First-principles data

crystal	space group	functional	result	observed
wurtzite cadmium monosulfide	-	SCAN	lattice constant a 4.151 Å; lattice constant c 6.741 Å	a = 4.136, c = 6.714 Å (hexagonal, 300 K)
orthorhombic barium dihydride (BaH2)	No. 62	AM05	lattice constant a 6.737 Å; lattice constant b 4.128 Å; lattice constant c 7.762 Å	a = 6.81, b = 4.168, c = 7.87 Å (powder X-ray diffraction, on the paper's own axes)
hexagonal Ce3Al	No. 194	DFT (r2SCAN)	lattice constant a 6.764 Å; lattice constant c 5.335 Å	a = 7.043, c = 5.451 Å (diffraction)
B2 ScIr	Pm-3m	hybrid DFT (HSE06)	lattice constant a 3.206 Å	a = 3.206 Å (diffraction)
SnP2S6	R3	LAK	lattice constant a 6.109 Å; lattice constant c 20.037 Å	a = 5.999, c = 19.424 Å (layered rhombohedral R3, hexagonal setting)
Ag2MoO4	Fd-3m	PBE0	lattice constant a 9.381 Å	a = 9.313 Å (spinel type)
monoclinic K6Yb3P5S20	No. 15	DFT (PBEsol)	lattice constant a 27.111 Å; lattice constant b 12.559 Å; lattice constant c 25.168 Å; cell angle β 118.02 degrees	-
ThSi2-type barium digermanide	-	AM05	lattice constant a 4.734 Å; lattice constant c 14.604 Å	a = 4.769, c = 14.737 Å